DFT (r2SCAN) run on α′-V2NaO5 finished: theoretical density = 3.51 g cm⁻³, decomposition energy ΔEd (compound minus competing phases) = -21 meV/atom, E_coh = 5.65 eV atom⁻¹; vs experimental value: V2NaO5 (α', Pmn21): density = 3.47 g/cm³ (X-ray density from lattice constants)
r2SCAN+U run on rubidium iron oxide (Rb2Fe2O5) [P4/nmm, No. 129] finished: mean atomic volume = 16.2 Å³ per atom
DFT (r2SCAN) run on intermetallic Sc2CdAl [Fm-3m, No. 225] finished: modulus of rigidity (G) = 43 GPa, modulus of elasticity in tension = 109 GPa
PBEsol+DMFT at 600 K with U = 6.8 eV and a fixed double counting, paramagnetic run on intermetallic Co2IrPd2 [I4/mmm, No. 139], u: 6.8, double counting: fixed, kelvin: 600 finished: DMFT gap in the paramagnetic phase = 0.0 eV, m*/m_band (DMFT) = 2.1, Sommerfeld coefficient γ per formula unit from DMFT = 44.9 mJ/(mol K²), maximum single-axis long-lived local moment of the paramagnetic phase from DMFT = 1.0 μ_B, maximum root-mean-square z component of the instantaneous local moment in DMFT = 1.72 μ_B
hybrid DFT (HSE06) run on KAl2B2O6F [R32, No. 155] finished: formation energy per atom = -2.82 eV atom⁻¹
DFT (r2SCAN) run on LiMgRhCl6 [P2/m] finished: mean atomic volume = 22.3 Å³ per atom
DFT (PBE) run on BaSiO4H2 [Fdd2, No. 43] finished: theoretical density = 3.81 g cm⁻³, decomposition energy ΔEd (compound minus competing phases) = 18 meV/atom, E_coh = 5.18 eV atom⁻¹
DFT (r2SCAN) run on intermetallic NaBa2InBi4 [Cm, No. 8] finished: formation energy per atom = -0.73 eV atom⁻¹
r2SCAN+U run on cesium nickel tin fluoride (Cs2NiSnF6) [Fm-3m, No. 225] finished: theoretical density = 5.29 g cm⁻³, decomposition energy ΔEd (compound minus competing phases) = 116 meV/atom
DFT (PBE) run on sinoite (disilicon dinitride oxide) finished: mean atomic volume = 12.2 Å³ per atom; vs experimental value: volume = 11.82 Å³/atom (diffraction)
DFT (PBE) run on LiCs2SbS4 [Fddd, No. 70] finished: mean atomic volume = 34.8 Å³ per atom
DFT (r2SCAN) run on rubidium trichlorostannate (RbSnCl3) [R3m, No. 160] finished: formation energy per atom = -1.57 eV atom⁻¹
DFT (r2SCAN) run on lanthanum rhenium nitride (La3Re2N6) [I4/mmm, No. 139] finished: bulk elastic modulus = 206 GPa
DFT (r2SCAN) run on HfAg2Cl4F2 [Fmmm, No. 69] finished: net magnetization = 0.00 μB/atom
DFT (r2SCAN) run on rubidium manganese copper phosphide (RbMn2CuP2) [I4/mmm, No. 139] finished: formation energy per atom = -0.51 eV atom⁻¹
DFT (r2SCAN) run on Ta4VN5 [P-6m2] finished: net magnetization = 0.00 μB/atom